Simulation summary

D022 TaPd3
functional: PET-OMat-S (machine-learned potential)
V/N: 15.6 Å3/atom
measured: volume = 15.01 Å³/atom (diffraction)

ScGaAl2O6 in R3
functional: SevenNet-0 (machine-learned potential)
Voigt–Reuss–Hill shear modulus: 94.74 GPa
E_Hill: 246.3 GPa
stiffness matrix element C11: 357.1 GPa
stiffness matrix element C12: 160.8 GPa
stiffness matrix element C13: 121.9 GPa
stiffness matrix element C33: 330.2 GPa

Ti3Mo3Al2C4 in P-3m1, at 4 GPa
functional: DFT-r2SCAN
remark: doubtful: the average over energy may be far from the value at the Fermi level itself, and can even change the other way
density of electronic states g(E) within roughly 0.4 eV on either side of the Fermi level: 0.419 states/eV per atom

Zn2SnGeO6 in R3
functional: revPBE+D3(BJ)
CBM effective mass: 0.20 m_0

Mg3SSe2 in P3m1
functional: PBE0@PBE
computed bandgap energy: 4.21 eV

In3GaSe4, 2D sheet
functional: DFT-PBE
remark: doubtful
VBM depth below vacuum: 5.96 eV

HfZr2TaSi4 in Pmm2
functional: DFT-PBE
density of electronic states g(E) within roughly 0.2 eV on either side of the Fermi level: 0.469 states/eV per atom

Ni
functional: DFT (LDA)
V/N: 10.0 Å3/atom
measured: volume = 10.94 Å³/atom (293 K, diffraction)